Task: estimate the HSE06@PBE result for InGaAl2Sb4 (Pmm2) (at 2 GPa).
Answer: theoretical smallest direct gap 1.420 eV

In the lab, Pd (Fm-3m) shows a C11 of 227 GPa (single crystal), a C12 of 176 GPa (single crystal, 300 K) and a C44 of 72 GPa (cubic, single crystal, 298 K, adiabatic).
Task: estimate the GFN1-xTB (tight binding) result for face-centered cubic Pd.
Answer: elastic stiffness constant C11 149.1 GPa, elastic stiffness constant C12 150.8 GPa and elastic stiffness constant C44 17.23 GPa

Q: What does PBEsol give for cubic CaTi2SnO6 (Fm-3m, cubic) (remark: doubtful)?
A: The hole eff. mass (directional harmonic avg.) is 0.644 m₀.

Task: estimate the LDA result for a sheet of ZrPtS2Se2 (+0.75% biaxial strain in its plane) (remark: doubtful).
Answer: E_vac − E_VBM 5.70 eV

Experimentally, BiNbO4 (P-1) at ambient pressure has a volume of 13.55 Å³/atom (diffraction).
Q: What does PBE give for BiNbO4 (I-4m2) (at 15 GPa)?
A: The atomic volume is 14.7 Å³/atom.

Task: estimate the revPBE result for trigonal Cu4In3GaO8 (P-3m1, trigonal).
Answer: theoretical smallest direct gap 0.829 eV

Q: What does WC give for cubic CaGa6 (Pm-3m, cubic)?
A: The electronic DOS in a window of about ±0.2 eV centered on the Fermi energy is 0.230 states/eV per atom.

Task: estimate the HSE06@PBE result for tetragonal Sr3Hf2ZrO9 (P4/mmm, tetragonal) (biaxial ε_∥ = +1.5%, (001) plane).
Answer: theoretical smallest direct gap 5.599 eV

Task: estimate the SevenNet-l3i5 (machine-learned potential) result for rhombohedral ScBi2AlO6 (R3, rhombohedral).
Answer: G_Hill 55.20 GPa, Hill Young's modulus E_H 141.4 GPa, elastic stiffness constant C11 220.5 GPa, elastic stiffness constant C12 106.8 GPa, elastic stiffness constant C13 47.80 GPa and elastic stiffness constant C33 156.7 GPa

Q: What does PBE+D3(BJ) give for VS2 (P63/mmc)?
A: The mean ρ_0 × λ over crystal directions is 20.36 10⁻¹⁶ Ω m², the resistivity–mean free path product in the basal plane is 17.62 10⁻¹⁶ Ω m² and the ρλ along the c-axis is 29.52 10⁻¹⁶ Ω m².

Task: estimate the PBEsol result for orthorhombic TiPtSi2 (Pmmm, orthorhombic).
Answer: electronic DOS in a window of about ±0.2 eV centered on the Fermi energy 0.544 states/eV per atom and mean magnitude of the group velocity on the Fermi surface 4.468 10⁵ m/s

Q: What does PBE+D3(BJ) give for hexagonal MoSSe (P6_3mc, hexagonal) (+2.25% biaxial strain in (0001), no Poisson relaxation)?
A: The strain energy E_s is 13.62 meV/atom and the half-trace of the in-plane stress tensor (compression negative) is 5.242 GPa.

Task: estimate the PET-OMAD-S (machine-learned potential) result for orthorhombic HfTiGe2Si2 (F222, orthorhombic).
Answer: bulk modulus 126 GPa

Task: estimate the PET-OMat-S (machine-learned potential) result for rhombohedral SnSi6C7 (R3m, rhombohedral) (biaxial ε_∥ = +2%, (0001) plane).
Answer: strain energy E_s 12.89 meV/atom and half-trace of the in-plane stress tensor (compression negative) 8.790 GPa

Q: What does r2SCAN+D3(BJ) give for trigonal PtTe2 (P-3m1, trigonal) (+1% [0001] uniaxial strain)?
A: The electronic DOS in a window of about ±0.2 eV centered on the Fermi energy is 0.389 states/eV per atom, the mean magnitude of the group velocity on the Fermi surface is 5.539 10⁵ m/s, the strain energy E_s is 0.231 meV/atom and the uniaxial stress (tension positive) is 0.322 GPa.

Task: estimate the PBE result for Hf4GeAlC2 (P-6m2).
Answer: crystallographic density D_x 10.64 g/cm3, mean nearest-neighbour (NN) spacing 2.438 angstrom, lattice constant a 3.287 angstrom, lattice parameter c 13.97 angstrom and mean bond length between the Hf site and its 3 nearest neighbours 2.271 angstrom